formula & symmetry & system & functional & remark & result & experimental value \\
\hline
tetragonal BaCd$_{2}$AgZn & I4mm & - & SevenNet-l3i5 (machine-learned potential) & - & bulk modulus 38 GPa & - \\
Sr3Hf3Sb2P4 & P-1 & - & DFT-PBEsol & - & formation energy -1.0 eV per atom & - \\
tetragonal Ta$_{3}$W$_{2}$Co & P4/mmm & - & SevenNet-l3i5 (machine-learned potential) & - & formation energy -0.1 eV per atom & - \\
cubic LuAl & Pm-3m & uniaxially strained by +1.6% along [001] & r2SCAN+SOC & - & density of states within about 0.2 eV of the Fermi level 0.369 states/eV per atom; mean Fermi velocity 6.844 10⁵ m/s; energy relative to the unstrained cell 0.566 meV/atom; uniaxial stress, positive in tension 0.509 GPa & - \\
rhombohedral CdAlAsTe & R3m & - & mBEEF & - & volume 28 Å³ per atom & - \\
cubic LaPt$_{4}$Ag & F-43m & - & DFT-PBEsol & - & Drude plasma energy (mean over directions) 4.740 eV; resistivity times mean free path, ρλ (mean over directions) 10.62 10⁻¹⁶ Ω m²; Poisson's ratio (Hill average) 0.323; longitudinal speed of sound in a polycrystal 4.206 km/s; transverse speed of sound in a polycrystal 2.153 km/s; elastic Debye temperature 273.5 K & - \\
rhombohedral cadmium sulphide & R3m & +2.25% isotropic strain within the (0001) plane & hybrid DFT (HSE06) & - & calculated band gap 2.1 eV & unstrained CdS (phase not stated): band gap = 2.4 eV (bulk crystal) \\
tetragonal Nb$_{3}$Au$_{2}$ & I4/mmm & uniaxially strained by -1.5% along [100] & OFR2 & - & volume 17 Å³ per atom & unstrained Nb3Au2 (I4/mmm): volume = 17.34 Å³/atom (diffraction) \\
tetragonal PbHg$_{2}$MgTe$_{4}$ & I-4 & - & hybrid DFT (HSE06) & without LO-TO splitting & highest zone-center phonon 226 cm⁻¹ & - \\
tetragonal Be$_{2}$MgHgSe$_{4}$ & I-4 & at the lattice parameters of Be$_{2}$CdHgSe$_{4}$ & DFT-PBEsol & - & static dielectric constant 11 & - \\
Sr2AuZn & R3m & - & PET-OMat-S (machine-learned potential) & - & formation energy -0.5 eV per atom & - \\
tetragonal CaZn$_{2}$GaSi & I4mm & - & DFT-PBEsol & - & bulk modulus 73 GPa & - \\
Rb2VCl3F & Immm & +2.4% uniaxial strain along [001], other dimensions held & hybrid DFT (HSE06) & not the ground state & lowest optical phonon at the zone centre (negative if imaginary) 47.44 cm⁻¹ & - \\
K4PdPtS4 & Cm & - & r2SCAN-L & - & electron effective mass 1.04 electron masses & - \\
In3Al2Ga2SbAs6 & Cm & - & SevenNet-l3i5 (machine-learned potential) & - & highest zone-centre vibration of the computed cell 315.6 cm⁻¹; energy of mixing from In3Ga4SbAs6 and In3Al4SbAs6 in the Cm structure -5.122 meV/atom & - \\
tetragonal B$_{2}$PAs & I-42d & - & TASK & - & calculated smallest direct gap 1.714 eV & - \\